Calculated properties

We ran PBE on CrTiCN in Cm (+2.4% shear strain between [001] and [010]) and found that its average DOS within approximately ±0.4 eV of the Fermi level is 0.317 states/eV per atom and its maximum atom-resolved spin moment is 1.887 μ_B.

We ran PBE on HfGeSi2O8 in Pmmm, no. 47 (+3.6% strain along the [100] axis, no transverse cell relaxation) (remark: doubtful) and found that its E_strain is 18.19 meV per atom.

When KScSTe in R3m, no. 160 is calculated with LDA, the average electron effective mass is 0.57 m_0.

When K3SbTe4 in R3c, no. 161 (uniaxially strained by -1.6% along [11-20]) is calculated with MACE-MPA-0 (machine-learned potential) (remark: doubtful), the E_strain is 0.206 meV per atom and the tension-positive uniaxial stress is -0.093 GPa.

We ran MEAM (force field) on 9R Li and found that its lowest zone-center optical phonon frequency (negative if imaginary) is 104.3 cm^-1.

When Th3Pb2 in P4/mbm is calculated with r2SCAN+SOC, the formation energy from the elements is -0.46 eV atom⁻¹.

We ran PBEsol on K2NiF4-type Sr2MnO4 and found that its V/N is 12.5 Å3/atom. In experiments on Sr2MnO4 (I4/mmm), the volume is 12.80 Å³/atom (diffraction).

We ran PBEsol on 2H-BaMnO3 in P63/mmc, no. 194 (remark: not the ground state) and found that its a-axis lattice constant is 5.654 Å, its cell parameter along the c axis is 4.849 Å, its mass per unit volume is 5.945 g/cm^3 and its average distance from each atom to its closest neighbor is 2.085 Å. In experiments on it, a = 5.7, c = 4.8 Å (BaNiO3 type, low-temperature form). In experiments on BaMnO3 (β, hexagonal, P63/mmc), the density is 6.11 g/cm³ (X-ray density).

We ran PW91 on Ge2Al2Te5 in P-3m1, no. 164 (-1.2% isotropic strain within the (0001) plane) (remark: doubtful) and found that its average DOS within approximately ±0.2 eV of the Fermi level is 0.141 states/eV per atom.

We ran PBE on Ca2SeSO6 in Pmn21 (+3.6% biaxial strain in the (001) plane) and found that its V/N is 15.1 Å3/atom.

When Li2CuMn3O8 in R3m, no. 160 is calculated with PBEsol, the mass per unit volume is 4.607 g/cm^3, the average distance from each atom to its closest neighbor is 1.895 Å, the a-axis lattice constant is 5.689 Å, the cell parameter along the c axis is 14.28 Å and the ⟨d⟩ from the Cu site to its 4 NNs is 1.938 Å.

When Be in P63/mmc, no. 194 is calculated with PBE+D3(BJ), the average DOS within approximately ±0.2 eV of the Fermi level is 0.049 states/eV per atom.

We ran PBE+D3(BJ) on TiMoSe2Te2 in P-6m2, no. 187 (+1.6% isotropic strain within the (0001) plane) and found that its V/N is 22.9 Å3/atom.

When BiO2 in P42/mnm, no. 136 (uniaxially strained by +2.4% along [001]) is calculated with PBEsol, the average DOS within approximately ±0.2 eV of the Fermi level is 0.367 states/eV per atom, the E_strain is 4.217 meV per atom and the tension-positive uniaxial stress is 3.880 GPa.

When Pb4SSe3 in Imma, no. 74 is calculated with PET-MAD-S 1.6 (machine-learned potential), the highest Gamma-point phonon wavenumber of the calculated cell is 178.8 cm^-1 and the E − E(P4/mmm ordering) is -0.766 meV per atom.

We ran PBEsol on phenacite-type Ge3N4 (initial space group P63/m) and found that its ΔE (vs. P31c phase) is 2.03 meV per atom.